Calculated properties

Compound, Space group, Method, Result, lab value
NaAuF4 (sodium tetrafluoroaurate(III)), "I4/mcm, No. 140", DFT-PBEsol, V/N 14 Å3/atom, volume 13.90 Å³/atom (diffraction)
SnCuRhMg, "F-43m, No. 216", DFT-r2SCAN, ΔHf -0.3 eV per atom, -